DFT results

- RuIr2 [P-3m1]: DFT-r2SCAN bulk modulus 365 GPa
- CrNbO4 [C2/m]: DFT-HSE06 theoretical least direct gap 4.02 eV, theoretical band gap with spin-orbit coupling 3.90 eV; vs experiment: CrNbO4 (alloy, P42/mnm): band gap 2.39 eV (UV-vis diffuse reflectance)
- AlIrMg2 [P63/mmc]: DFT-r2SCAN net magnetic moment 0.00 μB/atom
- BeN4Si2Zn [I-4]: DFT-HSE06 volume 9.3 Å³/atom